compound	space group	case	method	remark	result	experimental value
LaAg3Ga	Cm	-	r2SCAN+SOC	doubtful: it relaxed to a cell whose proportions differ from the given one's by over 8%	volume 21.6 Å³/atom	-
TaNTe	R3̄m, #166	-	r2SCAN+D3(BJ)	-	calculated band gap 0.00 eV	-
Li₂ZnSc₂Se₄S	Cm, #8	-	r2SCAN meta-GGA	doubtful	hole mass (harmonic mean over directions) 1.143 m_e	-
Mg₄Te₅O₃	R3, #146	-	HSE06 hybrid DFT	-	mean electron effective mass 0.62 m_e	-
Ba₂IrZnN	P4/mmm, #123	ε_[110] = +2%, uniaxial	HISS	-	lowest optical phonon at the zone centre (negative if imaginary) 27.78 cm⁻¹	-
MoP	P-6m2	+0.8% uniaxial strain along [1-100]	DFT-LDA	-	volume 14.0 Å³/atom	unstrained MoP (P-6m2): volume 14.35 Å³/atom (diffraction)
Sr₂Bi₂O₇	Imma, #74	ε_[001] = -2.4%, uniaxial	CHGNet 0.3.0 (machine-learned potential)	without LO-TO splitting	highest zone-center phonon frequency 569 cm-1	-
NbSnPtS6	P3m1	-	r2SCAN+D3(BJ)	-	formation energy -0.76 eV/atom	-
AlBNAs	Amm2	-	rev-vdW-DF2	-	volume 16.5 Å³/atom	-
AgCu₂Br₄	I4̄, #82	-	PET-OMat-S (machine-learned potential)	without LO-TO splitting	highest zone-center phonon frequency 174 cm-1	-
quaternary Heusler MnCoNiSn	F-43m	+1% biaxial strain in the (001) plane	MACE-MPA-0 (machine-learned potential)	without LO-TO splitting	highest zone-center phonon frequency 202 cm-1	-
SiSn	P6₃mc, #186	-	HSE06 hybrid DFT	-	lowest optical phonon at the zone centre (negative if imaginary) 38.31 cm⁻¹	-